Q: What does PBEsol give for Cu(111) with 25% of its top-layer atoms replaced by Si (remark: the added element's arrangement is assumed)?
A: The work function is 4.90 eV.

Q: What does r2SCAN+rVV10 give for a single pseudomorphic atomic layer of Pt on W(110) (remark: the added element's arrangement is assumed)?
A: The work function is 4.88 eV.

As measured, Al3Ta (phase not stated) has a work function of 3 eV (1500 K, approximate).
Q: What does optB88-vdW//rev-vdW-DF2 give for the (110) surface plane of Al3Ta in I4/mmm (outer planes as cut: AlTa/Al2/AlTa/Al2 at depths of 0.0/1.4/2.7/4.1 Å, axes: 3.8 × 3.8 × 8.6 Å) (remark: not checked against measurements)?
A: The work function is 4.50 eV.

Q: What does PBEsol give for the (110) surface plane of WSi2 (C11b structure, unreconstructed) (remark: not checked against measurements)?
A: The work function is 4.38 eV.

Experimentally, TiSi2 (Fddd) has a work function of 3.95 eV.
Q: What does RPBE//rev-vdW-DF2 give for the (113) surface plane of TiSi2 in Fddd (outer planes as cut: Ti/Ti/Si/Si at depths of 0.0/0.6/0.8/1.4 Å, axes: 4.8 × 8.3 × 8.5 Å) (remark: not checked against measurements)?
A: The work function is 2.97 eV.

Experiment gives Ni2Si (Pnma) a work function of 4.9 eV.
Q: What does r2SCAN+rVV10//rev-vdW-DF2 give for the (111) surface plane of Ni2Si in Pnma (outer planes as cut: Ni/Si/Si/Ni2 at depths of 0.0/0.6/0.8/1.0 Å, axes: 5.0 × 3.7 × 7.0 Å) (remark: not checked against measurements)?
A: The work function is 4.76 eV.

Task: estimate the optB88-vdW//rev-vdW-DF2 result for the (110) surface plane of VAl3 in I4/mmm (outer planes as cut: AlV/Al2/AlV/Al2 at depths of 0.0/1.3/2.7/4.0 Å, axes: 3.8 × 3.8 × 8.3 Å) (remark: not checked against measurements).
Answer: work function 4.57 eV

As measured, the (110) surface of Mo (Im-3m) has a work function of 4.95 eV ((110) face).
Task: estimate the optB88-vdW//rev-vdW-DF2 result for the (110) surface plane of Mo in Im-3m (remark: not checked against measurements).
Answer: work function 4.79 eV